First-principles data

| Crystal | Symmetry | System | Method | Remark | Result | measured |
|---|---|---|---|---|---|---|
| Ba3Se2Te | P-3m1 | - | DFT-PBEsol | - | lowest optical-branch frequency at the BZ center (negative for an imaginary mode) 58.80 cm⁻¹; direction-averaged optical dielectric constant 5.822; κ_l,avg (300 K) 4.582 W/(m·K); κ_lat ⊥ c at room temperature 4.385 W/(m·K); phonon thermal conductivity along the c-axis at room temperature 4.973 W/(m·K); Tr(κ_L)/3 at room temperature with zero isotopic mass variance 4.660 W/(m·K) | - |
| perovskite YScO3 | - | - | WC | doubtful: it includes the strain energy of another functional's geometry | ΔE_f -3.63 eV per atom | - |
| Ba2La2Ag2SeS5 | Cm, No. 8 | - | MS1 | doubtful: it includes the strain energy of another functional's geometry | ΔE_f -1.74 eV per atom | - |
| V-W compound VW | Fd-3m, No. 227 | - | PET-OMat-S (machine-learned potential) | - | lowest optical-branch frequency at the BZ center (negative for an imaginary mode) 178.8 cm⁻¹ | - |
| Sn4Si3C | P3m1, No. 156 | +2.25% (0001) biaxial strain | DFT-r2SCAN | - | computed energy gap 0.00 eV | - |
| ordered YSi0.75Ge1.25 | C2, No. 5 | - | DFT-PBEsol | - | ΔE_f -0.59 eV per atom | - |
| Au-Ag-Sn compound Au2AgSn2 | P-3m1, No. 164 | - | DFT-HSE06 | - | DOS within ~0.2 eV of E_F 0.290 states/eV per atom | - |
| Ca2BiIO6 | R3 | - | AM05 | doubtful: it relaxed to a cell whose proportions differ from the given one's by over 8% | second-order elastic constant C44 7.13 GPa | - |
| sodium actinium lanthanum selenide (Na2AcLaSe4) | P2/m, No. 10 | - | DFT-PBEsol | - | static ε_r 14.6 | - |
| zinc sulfide (ZnS) | P63mc, No. 186 | pressurized to 10 GPa | DFT-r2SCAN | without LO-TO splitting | top zone-centre optical mode 389 cm⁻¹ | ZnS (F-43m) at ambient pressure: highest zone-centre phonon 276.9 cm⁻¹ (inelastic neutron scattering at room temperature) |
| Sc2SeTe2 | R-3m, No. 166 | applied [1-100]–[11-20] shear of +2.25% | r²SCAN+rVV10 | - | strain energy 1.468 meV/atom; stress in shear 0.761 GPa | - |
| AuAg3 | I4/mmm | -3% biaxial strain in the (001) plane | DFT-HSE06 | without LO-TO splitting | top zone-centre optical mode 154 cm⁻¹ | - |
| Cd2Zn3Se5 | R3m | - | MACE-MPA-0 (machine-learned potential) | - | ΔE_f -0.67 eV per atom | - |
| scandium manganese silicide (ScMn2Si2) | I4/mmm, No. 139 | with the lattice vectors of ErMn2Si2 | DFT-PBEsol | - | average nearest-neighbor distance ⟨d_NN⟩ 2.469 Å; average Sc-site bond length (16 nearest neighbors) 3.077 Å | - |
| Pb2BiInS5 | Cmc21 | - | DFT-r2SCAN | - | mean atomic volume 25.5 Å³ per atom | - |
| calcium aluminum gallium telluride (Ca2Al3GaTe8) | Pm, No. 6 | - | DFT-r2SCAN | - | electron effective mass m* 0.32 m0 | - |
| InAl4As4Bi | R3m, No. 160 | - | DFT-r2SCAN | doubtful | phonon thermal conductivity along the c-axis at room temperature 9.632 W/(m·K) | - |
| Al-Ta-Pt compound AlTaPt2 | Pmm2, No. 25 | - | MS2 | doubtful: it includes the strain energy of another functional's geometry | ΔE_f -0.73 eV per atom | - |
| Ti2SeO | P-62m, No. 189 | - | DFT-PBEsol | - | ΔE_f -1.47 eV per atom | - |
| Sr4GeTeI2 | P2/m, No. 10 | - | DFT-PBEsol | without LO-TO splitting | top zone-centre optical mode 162 cm⁻¹ | - |
| Mg-Hg-Sn compound Mg2HgSn | Fm-3m, No. 225 | - | B1WC | - | mean atomic volume 21.7 Å³ per atom | - |
| gallium chloride (GaCl3) | R-3, No. 148 | pressurized to 3 GPa | r²SCAN+D3(BJ) | - | a-axis length 5.882 Å; unit cell dimension c 16.54 Å; crystallographic density D_x 3.539 g/cm³; average nearest-neighbor distance ⟨d_NN⟩ 2.345 Å; average Ga-site bond length (6 nearest neighbors) 2.346 Å | GaCl3 (triclinic, P-1) at ambient pressure: density 2.47 g/cm³ |
| Ca-La-Co-Ni compound Ca2La4CoNi3 | Cm, No. 8 | - | AM05 | - | mean atomic volume 25.4 Å³ per atom | - |
| MgZn4SSe4 | R3m, No. 160 | - | DFT-r2SCAN | - | static ε_r 8.8 | - |